Computed values

[evGW0] monoclinic YCd4O(BO3)3 [Cm], on the r2SCAN structure: theoretical least direct gap = 4.75 eV
[r2SCAN+rVV10] CdSb-type ZnAs: volume = 19 Å³/atom; vs experiment: volume 19.49 Å³/atom (300 K, diffraction)
[BEEF-vdW] NaCl-type SrTe: theoretical least direct gap = 2.67 eV; vs experiment: smallest direct gap 3.6 eV (optical spectroscopy)
[DD-RSH-CAM with spin-orbit coupling] orthorhombic PdS2 [Pbca], on the r2SCAN structure: theoretical least direct gap = 2.09 eV
[LDA] trigonal Sr5Nb4O15 [P-3c1]: volume = 13 Å³/atom; vs experiment: volume 13.30 Å³/atom (293 K, diffraction)
[PBE] rock-salt CaO [Fm-3m]: volume = 14 Å³/atom; vs experiment: volume 13.91 Å³/atom (diffraction)
[r2SCAN+rVV10] inverse spinel NiFe2O4 [Imma]: lattice constant a = 5.870 Å, lattice constant b = 5.869 Å, lattice constant c = 8.239 Å
[r2SCAN+D3] D03 Fe3Ga: spin moment of Fe = 2.68 μB; vs experiment: ordered moment 2.18 μB (for Fe, 298 K, site D)